DFT results

DFT-r2SCAN predicts that Mg4Se3Te in #160 has a volume of 28.0 A^3/atom.

DFT-r2SCAN predicts that ScYRb2SeS3 in #6 has an E_form of -2.06 eV atom⁻¹.

DFT-r2SCAN gives HgMgS2 in #166 (+1% biaxial strain parallel to (0001), zero out-of-plane strain) an avg. NN distance rNN of 2.395 Å, a shortest Mg–neighbor distance in the first coordination shell of 2.625 Å and a longest center-to-vertex distance in the Mg coordination polyhedron of 2.625 Å.

HSEsol gives Ti3RuPd4 in P4/mmm a theoretical VBM–CBM gap of 0.00 eV.

PET-MAD-S 1.6 (machine-learned potential) predicts that SnGaAl3As2Se in #8 has an E_form of -0.40 eV atom⁻¹.

DFT (LDA) predicts that AlP in #136 (-3% (100) biaxial strain) has a ΔE vs. the undeformed cell of 10.44 meV/atom and a half-trace of the in-plane stress tensor (compression negative) of -2.595 GPa.

DFT-r2SCAN predicts that Cs2BrClF4 in #10 has an electron effective mass m* of 3.17 m_0.

B3PW91 predicts that Cd2Zn2S3Te in R3m has a theoretical direct band gap of 0.858 eV.

DFT-HSE06 predicts that Pd2B in I4/mcm has a volume of 11.7 A^3/atom. When Pd2B (Pnnm) is measured, the volume is 12.47 Å³/atom (diffraction).

DFT-HSE06 gives TlCs4I4Cl in #79 (uniaxial strain ε = -1.6% along [100]) a c of 7.786 Å, a calculated density of 3.933 g cm⁻³, an avg. NN distance rNN of 3.443 Å, a shortest Tl–neighbor distance in the first coordination shell of 3.013 Å, a longest center-to-vertex distance in the Tl coordination polyhedron of 3.013 Å and an average lateral strain of 0.400 %.

DFT (LDA) predicts that TaTiSb in P4/nmm has an E_form of -0.13 eV atom⁻¹.

DFT-HSE06 gives Sr2Ge3Al5 in P-4m2 (remark: doubtful) a DOS within ~0.2 eV of EF of 0.328 states/eV per atom.

OFR2 gives V2Zn3O8 in #2 (pressure: 15 GPa) a theoretical VBM–CBM gap of 2.14 eV. Experimentally, V2Zn3O8 (Cmce) at ambient pressure has a band gap of 2.96 eV (powder, UV-vis absorption edge with integrating sphere).

DFT-r2SCAN gives LiTaNb2O8 in Cm a direction-averaged optical dielectric constant of 4.417 and an orientationally averaged refractive index in the long-wavelength limit of 2.102.

DFT (LDA) gives KBSiS4 in I-4 (remark: doubtful: it includes the strain energy of another functional's geometry) an E_form of -0.78 eV atom⁻¹.

DFT-r2SCAN gives Au6Mg3Ca2Li in #65 a volume of 19.5 A^3/atom.

DFT-r2SCAN predicts that SnZrSe4 in #12 has a DOS within ~0.2 eV of EF of 0.169 states/eV per atom.

DFT-r2SCAN predicts that ScCsS2O8 in #164 (remark: doubtful) has a hole conductivity effective mass (directional harmonic mean) of 3.176 m_0.

optPBE-vdW gives PbB2SnO6 in R-3 (+2% uniaxial strain along [0001]) a volume of 12.7 A^3/atom.

DFT-r2SCAN gives Co2ZrP2 in #164 (uniaxial strain ε = +3% along [11-20]) (remark: without LO-TO splitting) a highest optical phonon frequency at Γ of 403 1/cm.

PET-MAD-S 1.6 (machine-learned potential) predicts that Al4CuAg in #124 has a Hill shear modulus of 13.00 GPa, an E_VRH of 37.42 GPa, an elastic constant C11 of 141.8 GPa, an elastic constant C12 of 93.74 GPa, an elastic constant C13 of 69.22 GPa and an elastic constant C33 of 176.1 GPa.

r2SCAN+D4 gives rhombohedral Sb2Te3 (+3.6% [1-100]/[11-20] shear strain) a ΔE vs. the undeformed cell of 3.746 meV/atom and a shear stress τ of 1.008 GPa.

DFT-PBEsol gives RhLa2 in #166 (-2.4% (0001) biaxial strain) a softest optical mode frequency at q = 0 (negative if unstable) of 65.15 1/cm.

r2SCAN+rVV10 predicts that Mo3STe5 in #156 (remark: without LO-TO splitting) has a highest optical phonon frequency at Γ of 333 1/cm.

DFT-r2SCAN gives PtIn2 in Fm-3m a volume of 21.9 A^3/atom. Experimentally, it has a volume of 21.37 Å³/atom (diffraction).

DFT-r2SCAN gives La2SbO2 in #139 a product of resistivity and electron mean free path along the c direction of 6130 10⁻¹⁶ Ω m².

DFT-PBEsol gives Zn6S5Se in #160 an E_form of -0.80 eV atom⁻¹.

DFT (LDA) gives SnPb3S4 in #38 an E_form of -0.58 eV atom⁻¹.

DFT-r2SCAN predicts that ZrTi4N4 in #87 (-3% (001) biaxial strain) (remark: doubtful: the average over energy may be far from the value at the Fermi level itself, and can even change the other way) has a DOS within ~0.2 eV of EF of 0.482 states/eV per atom.

HSE06+BSE gives wurtzite BN (+2.25% [11-20]/[1-100] shear strain) a ground-state direct-exciton binding energy of 0.454 eV and a real part of the complex refractive index at 589 nm with excitonic effects of 2.199. As measured, unstrained BN (hBN, P63/mmc) has an exciton binding energy of 149 meV (single crystal, optical absorption and cathodoluminescence). As measured, unstrained BN (phase not stated) has a refractive index of 2.1 (long-wavelength electronic limit).

RS-DDH+SOC predicts that SnB2O3H2 in #157 (lattice parameters set to SnB2O3F2 values) has a theoretical direct band gap of 5.799 eV.

PET-OMAD-S (machine-learned potential) gives Ga3AlPAs3 in Pmm2 an E_form of -0.36 eV atom⁻¹.